DFT-PBEsol run on WTaSi2 (P-6m2) finished: volume = 15.2 Å³ per atom
DFT-HSE06 run on InGa4As4Sb (Imm2) finished: calculated smallest direct gap = 0.698 eV
DFT-r2SCAN run on Hf3NbCN3 (Pm-3m) finished: volume = 11.6 Å³ per atom
DFT (LDA) run on cubic boron arsenide, +0.8% strain applied along the [110] axis finished: calculated band gap = 1.02 eV [experiment: unstrained BAs (cubic (zinc blende), F-43m): band gap = 1.82 eV (single crystal, 300 K, UV-visible absorption)]
r2SCAN+D3(BJ) run on SrBi2HfO6 (R3), 6 GPa finished: volume = 14.5 Å³ per atom
PBEsol0 run on SrCu2S2 (I4/mmm) finished: calculated smallest direct gap = 2.796 eV
DFT-HSE06 run on CsAgI2 (P4/nmm), fixed CsAgBr2 cell finished: calculated band gap = 2.10 eV
MACE-MPA-0 (machine-learned potential) run on CaPtSi2 (P63/mmc) finished: bulk modulus = 73 GPa
DFT-HSE06 run on TaIrGe (P-62m), fixed TaNiGe cell finished: density of states within about 0.2 eV of the Fermi level = 0.620 states/eV per atom
DFT-r2SCAN run on Ti2SiO6 (P-31m) finished: formation energy = -2.97 eV per atom
r2SCAN+SOC run on RbAgBr2 (R-3m) finished: calculated band gap = 2.68 eV
SevenNet-0+D3(BJ) (machine-learned potential) run on ordered Cs0.5K0.5AgTe (P-3m1) finished: elastic constant C44 = 9.36 GPa, Poisson's ratio (Hill average) = 0.284, longitudinal speed of sound in a polycrystal = 2.701 km/s, transverse speed of sound in a polycrystal = 1.482 km/s, elastic Debye temperature = 152.9 K